DFT results

PET-OMAD-S (machine-learned potential) predicts that TiNbC₂ (titanium niobium carbide) [P4/mmm] has a c44 of 125.3 GPa, a Poisson's ratio ν_H in the Hill approximation of 0.242, a v_L (polycrystal) of 8.479 km s⁻¹, a v_t (polycrystal) of 4.944 km s⁻¹ and a Debye temperature derived from elastic moduli of 745.9 K.

PBEsol predicts that CaMoO₄ (calcium molybdenum oxide) [I4₁/amd] has a Hill-averaged shear modulus G_H of 27.59 GPa, a polycrystalline Young's modulus (Hill) of 74.03 GPa, a c11 of 146.6 GPa, a c12 of 34.42 GPa and a c13 of 46.54 GPa. Measurements on CaMoO4 (I41/a) find a shear modulus of 40 GPa and a Young's modulus of 103 GPa.

PBEsol predicts that AuI [F-43m] has a bulk modulus K of 47 GPa. In experiments on AuI (P42/ncm), the bulk modulus is 18.1 GPa (295 K, synchrotron powder XRD in a diamond-anvil cell to 3.3 GPa).

PET-OMAD-S (machine-learned potential) predicts that Cs2PdC2 [P-3m1] has a c44 of 3.03 GPa and a Poisson's ratio ν_H in the Hill approximation of 0.337.

Stillinger-Weber (force field) gives 2H-ZnS (uniaxial strain ∥ [0001]: +1.6%) a strain energy of 0.954 meV atom⁻¹ and a uniaxial stress (tension positive) of 0.979 GPa.

WC predicts that K₂PdBr₄ (potassium palladium bromide) [P4/mmm] has a volume per atom of 33.5 Å3/atom. As measured, it has a volume of 33.79 Å³/atom (diffraction).

HSEsol predicts that delafossite CuInO2 [R-3m] (at 1.5 GPa) has a calculated band gap E_g of 1.77 eV.

PBE0@PBE gives MgCaO₂ (magnesium calcium oxide) [R3̄m] a calculated direct gap E_g,dir of 6.872 eV.

CHGNet 0.3.0 (machine-learned potential) predicts that TiS (titanium sulfide) [P4/nmm] (at the lattice parameters of ZrS) has a c11 of 83.22 GPa, a c12 of 40.83 GPa, a c13 of 26.00 GPa, a c33 of 5.51 GPa and a c44 of 18.74 GPa.

LDA gives Li₂ZrN₂ (lithium zirconium nitride) [P3̄m1] (+0.8% biaxial strain parallel to (0001)) a hole effective mass m_h* harmonically averaged over directions of 0.492 m0, a strain energy of 1.397 meV atom⁻¹ and an average in-plane normal stress (+ tensile, − compressive) of 3.299 GPa.

PBEsol gives hcp Cd [P63/mmc] a bulk modulus K of 58 GPa. When it is measured, the bulk modulus is 46 GPa (hcp, isothermal).

PBEsol predicts that hR3-CaSi₂ (uniaxial strain ∥ [112̄0]: +2.4%) has a lattice constant c of 15.61 Å, a crystallographic density D_x of 2.405 g/cm3, an average nearest-neighbor distance of 2.623 Å, a min. Ca–1NN distance of 3.057 Å, a longest center-to-vertex distance in the Ca coordination polyhedron of 3.084 Å and a mean transverse strain ε_trans of -0.556 %. As measured, unstrained CaSi2 (3-layer polytype, R-3m) has a = 3.825, c = 15.882 Å (powder X-ray diffraction). As measured, unstrained CaSi2 (C12, R-3m) has a density of 2.5 g/cm³.